{"compound": "cubic RuCrCoGa", "space_group": "F-43m", "method": "PBEsol", "density of states within about 0.2 eV of the Fermi level [states/eV per atom]": 0.602, "mean Fermi velocity [10⁵ m/s]": 1.067, "spin polarisation near the Fermi level [%]": 89.08, "largest spin moment on one atom [μB]": 1.642}
{"compound": "Fe5RhCu2", "space_group": "I4/mmm", "method": "r2SCAN", "density of states within about 0.2 eV of the Fermi level [states/eV per atom]": 0.691, "spin polarisation near the Fermi level [%]": -56.95, "largest spin moment on one atom [μB]": 2.864}
{"compound": "tetragonal ScAuSn5", "space_group": "P4/mmm", "method": "HSE06", "remark": "doubtful", "density of states within about 0.2 eV of the Fermi level [states/eV per atom]": 0.421}
{"compound": "tetragonal SrIr2P2", "space_group": "I4/mmm", "system": "under uniaxial strain of -3% in the [110] direction", "method": "SG4", "density of states within about 0.2 eV of the Fermi level [states/eV per atom]": 0.385, "energy relative to the unstrained cell [meV/atom]": 16.78, "uniaxial stress, positive in tension [GPa]": -10.24}
{"compound": "rhombohedral Cu2NiSn", "space_group": "R3m", "system": "2.5 GPa", "method": "PBEsol", "density of states within about 0.2 eV of the Fermi level [states/eV per atom]": 0.408}
{"compound": "SrCuTe2", "space_group": "Cmcm", "method": "WC", "density of states within about 0.2 eV of the Fermi level [states/eV per atom]": 0.154}
{"compound": "LaZn2SbAs", "space_group": "P4/nmm", "method": "r²SCAN+SOC", "density of states within about 0.2 eV of the Fermi level [states/eV per atom]": 0.343}
{"compound": "tetragonal Rh3IrAl4", "space_group": "P4/mmm", "system": "+1% (110) biaxial strain", "method": "PBEsol", "density of states within about 0.2 eV of the Fermi level [states/eV per atom]": 0.313, "energy relative to the unstrained cell [meV/atom]": 3.238, "mean in-plane stress, positive in tension [GPa]": 3.870}
{"compound": "PtAgBr6", "space_group": "C2/m", "method": "mBEEF", "density of states within about 0.2 eV of the Fermi level [states/eV per atom]": 0.385}
{"compound": "orthorhombic Ti2Ga", "space_group": "Cmcm", "system": "+3% [001]/[100] shear strain", "method": "PBEsol", "remark": "doubtful: the average over energy may be far from the value at the Fermi level itself, and can even change the other way", "density of states within about 0.2 eV of the Fermi level [states/eV per atom]": 0.997}
{"compound": "monoclinic VNi5", "space_group": "C2/m", "system": "in the NbNi5 lattice", "method": "PBEsol", "density of states within about 0.2 eV of the Fermi level [states/eV per atom]": 1.128}
{"compound": "monoclinic SrO4 (strontium superoxide)", "space_group": "C2/c", "method": "PBEsol", "remark": "doubtful: the average over energy may be far from the value at the Fermi level itself, and can even change the other way", "density of states within about 0.2 eV of the Fermi level [states/eV per atom]": 1.059}
{"compound": "monoclinic Ir2Co2PdAl5", "space_group": "C2/m", "method": "optB88-vdW", "density of states within about 0.2 eV of the Fermi level [states/eV per atom]": 0.483, "spin polarisation near the Fermi level [%]": -0.31, "largest spin moment on one atom [μB]": 0.393}
{"compound": "rhombohedral TiV2NiSi2", "space_group": "R-3m", "system": "-1.5% (0001) biaxial strain", "method": "PBEsol", "remark": "doubtful: the average over energy may be far from the value at the Fermi level itself, and can even change the other way", "density of states within about 0.2 eV of the Fermi level [states/eV per atom]": 1.084}
{"compound": "tetragonal LaYTi2O6", "space_group": "P4/mmm", "method": "r2SCAN", "density of states within about 0.2 eV of the Fermi level [states/eV per atom]": 0.411}
{"compound": "hexagonal Zr2Pt2GaAl", "space_group": "P-6m2", "system": "+2.25% [1-100]/[0001] shear strain", "method": "PBEsol", "density of states within about 0.2 eV of the Fermi level [states/eV per atom]": 0.539, "energy relative to the unstrained cell [meV/atom]": 0.978, "shear stress [GPa]": 0.907}
{"compound": "tetragonal FeIr2Al3", "space_group": "P4/mmm", "method": "optB88-vdW", "remark": "doubtful: the average over energy may be far from the value at the Fermi level itself, and can even change the other way", "density of states within about 0.2 eV of the Fermi level [states/eV per atom]": 0.510}
{"compound": "tetragonal CuAuSn", "space_group": "I4/mmm", "method": "r2SCAN", "density of states within about 0.2 eV of the Fermi level [states/eV per atom]": 0.283}
{"compound": "manganese aluminium boride MAB phase", "system": "+2.4% (100) biaxial strain", "method": "optB88-vdW", "density of states within about 0.2 eV of the Fermi level [states/eV per atom]": 0.503, "spin polarisation near the Fermi level [%]": 46.62, "largest spin moment on one atom [μB]": 0.483, "expt.": "unstrained Mn2AlB2 (Cmmm): ordered moment 0.71 μB (for Mn, at 1.6 K, by neutron diffraction)"}
{"compound": "orthorhombic HfZr7", "space_group": "Immm", "method": "PBEsol", "density of states within about 0.2 eV of the Fermi level [states/eV per atom]": 1.079}
{"compound": "orthorhombic W2IrAg", "space_group": "Pmm2", "system": "4 GPa", "method": "HSE06", "density of states within about 0.2 eV of the Fermi level [states/eV per atom]": 0.479, "mean Fermi velocity [10⁵ m/s]": 5.423}
{"compound": "cubic Cr3Co", "space_group": "Pm-3n", "method": "HSE06", "density of states within about 0.2 eV of the Fermi level [states/eV per atom]": 0.409, "spin polarisation near the Fermi level [%]": 43.73, "largest spin moment on one atom [μB]": 1.918}
{"compound": "hexagonal YRu2Cd3", "space_group": "P6/mmm", "system": "20 GPa", "method": "HISS", "density of states within about 0.2 eV of the Fermi level [states/eV per atom]": 0.631}
{"compound": "hexagonal Y6PdIn2", "space_group": "P-62m", "system": "+1.2% [1-100]/[11-20] shear strain", "method": "r2SCAN", "density of states within about 0.2 eV of the Fermi level [states/eV per atom]": 1.374, "energy relative to the unstrained cell [meV/atom]": 0.295, "shear stress [GPa]": 0.287}